crystal  space group  system  method  result  observed
ordered Ta0.5Nb0.5P  #12  -  DFT (PBE)  density 8.395 g/cm³; mean distance to the nearest neighbour 2.461 Å; lattice constant a 12.02 Å; lattice constant b 3.490 Å; lattice constant c 6.368 Å; β of the conventional cell 95.94 °  -
LaScO3  P3m1  -  r2SCAN meta-GGA  calculated smallest direct gap 4.173 eV  LaScO3 (Pnma): band gap 6.0 eV (onset of optical conductivity)
La3NbO7  #63  +2.4% uniaxial strain along [100]  PET-MAD-S 1.6 (machine-learned potential)  energy relative to the unstrained cell 4.275 meV/atom; uniaxial stress, positive in tension 3.979 GPa  -
Al3As4In2Sb  #160  +0.8% uniaxial strain along [11-20]  DFT (PBEsol)  energy relative to the unstrained cell 0.426 meV/atom; uniaxial stress, positive in tension 0.658 GPa  -